First-principles data

According to HSE06, orthorhombic Nb11Os (space group Immm) (under 6 GPa pressure) has a density of states within about 0.4 eV of the Fermi level of 0.871 states/eV per atom.
According to AM05, Pd3Zn (space group R-3m) has a density of states within about 0.4 eV of the Fermi level of 0.870 states/eV per atom.
According to r2SCAN+rVV10, cubic Ti6AlGaC2 (space group Fm-3m) has a density of states within about 0.4 eV of the Fermi level of 0.639 states/eV per atom.
According to r2SCAN, trigonal BaSr2NbSn2O9 (space group P3m1) (remark: doubtful: a missing or small moment may come from starting with too little spin, or none) has a density of states within about 0.4 eV of the Fermi level of 0.376 states/eV per atom.
According to OFR2, orthorhombic Nb4C3N (space group Fmm2) has a density of states within about 0.4 eV of the Fermi level of 0.667 states/eV per atom and an energy of mixing from NbN and NbC in the P-6m2 structure of -14.46 meV/atom.
According to HSE06, orthorhombic CoRhFeGa (space group Pmmm) has a density of states within about 0.4 eV of the Fermi level of 0.186 states/eV per atom, a spin polarisation near the Fermi level of 39.71 %, a highest zone-centre vibration of the computed cell of 286.7 cm⁻¹, a largest spin moment on one atom of 3.481 μB and an energy of mixing from Co2FeGa and Rh2FeGa in the P4/mmm structure of -38.04 meV/atom.
At the optB86b-vdW level, monoclinic SrNbP2O8 (space group C2/m) (remark: doubtful: a missing or small moment may come from starting with too little spin, or none) shows a density of states within about 0.4 eV of the Fermi level of 0.468 states/eV per atom.
At the r2SCAN-L level, monoclinic La3Ni2Au2 (space group C2/m) shows a density of states within about 0.4 eV of the Fermi level of 0.751 states/eV per atom.
According to PBEsol, Pd9AlSn2 (space group P-3m1) has a density of states within about 0.4 eV of the Fermi level of 0.614 states/eV per atom, a shear modulus (Hill average) of 58.58 GPa, a Young's modulus (Hill average) of 158.8 GPa, a highest zone-centre vibration of the computed cell of 223.8 cm⁻¹, an energy of mixing from Pd3Sn and Pd3Al in the Pm-3m structure of 10.25 meV/atom and a Poisson's ratio (Hill average) of 0.356.
At the optB86b-vdW level, tetragonal CeFe2P2 (space group I4/mmm) shows a density of states within about 0.4 eV of the Fermi level of 1.374 states/eV per atom.
According to TM, orthorhombic HfMoZrCN2 (space group Cmcm) (under 8 GPa pressure) has a density of states within about 0.4 eV of the Fermi level of 0.524 states/eV per atom.
According to r2SCAN, Ta2Pt3 (space group Fmmm) has a density of states within about 0.4 eV of the Fermi level of 0.552 states/eV per atom and a highest zone-centre vibration of the computed cell of 202.8 cm⁻¹.
At the r2SCAN level, fcc yttrium dihydride shows a density of states within about 0.4 eV of the Fermi level of 0.215 states/eV per atom, a Drude plasma energy (mean over directions) of 4.741 eV and a resistivity times mean free path, ρλ (mean over directions) of 15.10 10⁻¹⁶ Ω m². When YH2 (Fm-3m) is measured, the plasma energy is 4.45 eV (film, ellipsometry).
According to HSE06, tetragonal BaNiSi (space group P4/nmm) has a density of states within about 0.4 eV of the Fermi level of 0.559 states/eV per atom.
According to HSE06, monoclinic Y6Al2CrN3 (space group C2/m) (remark: not the ground state) has a density of states within about 0.4 eV of the Fermi level of 0.426 states/eV per atom, a spin polarisation near the Fermi level of 1.91 % and a largest spin moment on one atom of 4.592 μB.
At the MS-B86bl level, Cd3Sn3Se2Te4 (space group C2/m) shows a density of states within about 0.4 eV of the Fermi level of 0.205 states/eV per atom.
According to SCAN, cubic Ti3Pd (space group Pm-3n) has a density of states within about 0.4 eV of the Fermi level of 1.248 states/eV per atom.
According to r2SCAN+rVV10, 1T-PtSe2 (space group P-3m1) has a density of states within about 0.4 eV of the Fermi level of 0.185 states/eV per atom and a highest zone-centre vibration of the computed cell of 227.8 cm⁻¹.
According to HISS, ZrAgGa (space group P63/mmc) has a density of states within about 0.4 eV of the Fermi level of 0.547 states/eV per atom.
At the LDA (VWN) level, orthorhombic ZrTa3Si2Ge2Te4 (space group Fmm2) shows a density of states within about 0.4 eV of the Fermi level of 0.413 states/eV per atom.
At the r2SCAN level, orthorhombic ordered Mg0.25Hg0.75O (space group Cmmm) shows a density of states within about 0.4 eV of the Fermi level of 0.120 states/eV per atom and a highest zone-centre vibration of the computed cell of 425.4 cm⁻¹.
According to r2SCAN, monoclinic HfTaPt10 (space group C2/m) (under biaxial strain of -3% in the (001) plane, other dimensions fixed) has a density of states within about 0.4 eV of the Fermi level of 0.664 states/eV per atom, an energy relative to the unstrained cell of 54.17 meV/atom and a mean in-plane stress, positive in tension of -20.04 GPa.
At the PBEsol level, monoclinic Al2Ga2N3As (space group Cm) shows a density of states within about 0.4 eV of the Fermi level of 0.054 states/eV per atom, a highest zone-centre vibration of the computed cell of 606.4 cm⁻¹ and an energy of mixing from Ga4N3As and Al4N3As in the Cm structure of -29.53 meV/atom.
According to HISS, monoclinic Ge5Pb3C6 (space group Cm) has a density of states within about 0.4 eV of the Fermi level of 0.150 states/eV per atom.